{"formula": "(110) ordered Sn₀.₅Si₀.₅O₂ surface", "sg": "No. 141", "case": "11.6 Å slab", "xc": "HSE06@PBE", "calculated smallest direct gap [eV]": 3.395}
{"formula": "orthorhombic MnP", "sg": "Pnma", "case": "(001) surface, 5.9 Å film", "xc": "PBEsol", "net magnetic moment [μB per atom]": 1.02}
{"formula": "ZrTiSe₃Te", "sg": "No. 6", "case": "neutral Zr_Ti, 24 atoms per supercell", "xc": "PBE+D3(BJ)", "density of states within about 0.4 eV of the Fermi level [states/eV per atom]": 0.324}
{"formula": "ordered Sn₀.₅Ge₀.₅O₂", "sg": "No. 65", "case": "neutral V_Sn, relative to the pure elements, supercell of 24 atoms", "xc": "PBEsol", "formation energy [eV]": 11.26}
{"formula": "layered LCO", "case": "neutral Oᵢ, (0001)-oriented, in-plane biaxial strain of +2%, supercell size 28 atoms", "xc": "PBE", "largest shift of a host atom [Å]": 0.574}
{"formula": "(010) In₃PAsSb surface", "sg": "No. 8", "case": "6.5 Å slab", "xc": "PBEsol", "mean distance to the nearest neighbour [Å]": 2.606, "distance between the film's outermost nuclei [Å]": 5.118, "shortest distance between two atoms [Å]": 2.519}
{"formula": "NaSi₂N₃", "sg": "No. 8", "case": "neutral V_N (3-fold site), 36 atoms per supercell", "xc": "PBE0", "calculated gap between filled and empty levels [eV]": 2.337, "net spin moment of the cell [μB]": 1, "largest spin moment on one atom [μB]": 0.168}
{"formula": "Ti2CN", "sg": "R-3m", "case": "(11-20) surface, 4.5 Å film", "xc": "WC", "remark": "doubtful: it includes the strain energy of another functional's geometry", "surface energy [J/m²]": 3.74}
{"formula": "L12 TaCo₃", "xc": "WC", "remark": "doubtful: it includes the strain energy of another functional's geometry", "formation energy [eV per atom]": -0.27}
{"formula": "W6C5", "sg": "C2/m", "case": "(110) surface, 13.1 Å film", "xc": "PBE", "density of states within about 0.2 eV of the Fermi level [states/eV per atom]": 0.387}
{"formula": "Ge₅Si", "sg": "No. 164", "case": "In_Ge (site 3 of 5), 3.33% In doping", "xc": "LDA", "calculated gap between filled and empty levels [eV]": 0.000}
{"formula": "NaLiSiH6", "sg": "F-43m", "xc": "r²SCAN", "lattice constant a [Å]": 6.976, "density [g/cm³]": 1.253, "mean distance to the nearest neighbour [Å]": 1.722, "shortest distance between two atoms [Å]": 1.590}
{"formula": "ZrTiO4", "sg": "I-4m2", "xc": "LDA+U", "energy of mixing from TiO2 and ZrO2 in the I41/amd structure [meV/atom]": 21.70}
{"formula": "Ga4P2AsSb", "sg": "R3m", "xc": "HSEsol", "calculated band gap [eV]": 0.42}
{"formula": "ordered Mg₀.₆Zn₀.₄O", "sg": "No. 12", "xc": "PBE+U", "mean electron effective mass [electron masses]": 0.29}
{"formula": "Cu", "sg": "Fm-3m", "xc": "MEAM (force field)", "volume [Å³ per atom]": 11.8, "experiment": "volume = 11.81 Å³/atom (diffraction)"}
{"formula": "O1-NiO2", "sg": "P-3m1", "case": "sheet, 2 layers", "xc": "LDA", "mean electron effective mass [electron masses]": 0.91}
{"formula": "(010) Zr₃Ti₂VC₆ surface", "sg": "No. 12", "case": "9.6 Å slab", "xc": "r²SCAN", "remark": "doubtful: it includes the strain energy of another functional's geometry", "surface energy [J/m²]": 3.27}
{"formula": "Sb₂SSeTe", "sg": "No. 160", "case": "freestanding sheet, 2L", "xc": "PBE+D3(BJ)", "calculated band gap [eV]": 0.48}
{"formula": "(010) PtPdSi₂ surface", "sg": "No. 26", "case": "6.0 Å slab", "xc": "PBEsol", "mean distance to the nearest neighbour [Å]": 2.375, "distance between the film's outermost nuclei [Å]": 4.702, "shortest distance between two atoms [Å]": 2.344}
{"formula": "InGa₂Al₃N₆", "sg": "No. 8", "case": "neutral V_Al (site 2 of 3), relative to the pure elements, supercell of 36 atoms", "xc": "PET-OMat-S+D3(BJ) (machine-learned potential)", "formation energy [eV]": 9.46}
{"formula": "CdZn2Se3", "sg": "P3m1", "case": "(11-20) surface, 4.0 Å film", "xc": "HSE06@PBE", "calculated smallest direct gap [eV]": 3.187}
{"formula": "InGa3AlP4As", "sg": "Cm", "xc": "r²SCAN", "formation energy [eV per atom]": -0.51}
{"formula": "Ti₄S₄TeSe₃", "case": "freestanding sheet", "xc": "PBE", "remark": "doubtful: it includes the strain energy of another functional's geometry", "energy of mixing from TiSSe and TiSTe as such sheets [meV/atom]": -0.175}